Simulation summary

With PBEsol, we obtain for Hf2 O8 Ti1 V1 (Cm, No. 8) ((001) plane strained biaxially by +1.2%) a largest spin moment on one atom of 0.960 μB and a mean in-plane stress, positive in tension of 3.165 GPa.
Calculations on K1 La1 O6 V2 (P4/mmm, No. 123) with PBE yield a lattice constant a of 3.871 Å, a lattice constant c of 7.720 Å, a density of 5.397 g/cm³ and a mean distance to the nearest neighbour of 2.075 Å.
Calculations on Bi3 N5 (Imm2, No. 44) with PET-OMat-S (machine-learned potential) yield a bulk modulus of 93 GPa.
With PBEsol, we obtain for Mo1 N4 Nb1 Ti2 (P2/m, No. 10) a computed band gap of 0.00 eV.
In experiments on unstrained InP (F-43m), the volume is 25.27 Å³/atom (diffraction). Calculations on zinc-blende InP ((001) plane strained biaxially by +1.2%) with SevenNet-l3i5+D3(BJ) (machine-learned potential) yield a volume of 25.9 Å³/atom.
With PBEsol, we obtain for Be1 C1 Ge1 Te1 (R3m, No. 160) a density of states within about 0.2 eV of the Fermi level of 0.513 states/eV per atom and a mean Fermi velocity of 7.332 10⁵ m/s.
Calculations on GdTiO2S (P4/mmm) with r²SCAN+rVV10 (remark: doubtful) yield a density of states within about 0.2 eV of the Fermi level of 0.561 states/eV per atom and a spin polarisation near the Fermi level of -48.39 %.
With PBE, we obtain for B2 CoGa (Pm-3m) (+1.6% uniaxial strain along [111]) (remark: without LO-TO splitting) a highest zone-center phonon frequency of 233 cm-1.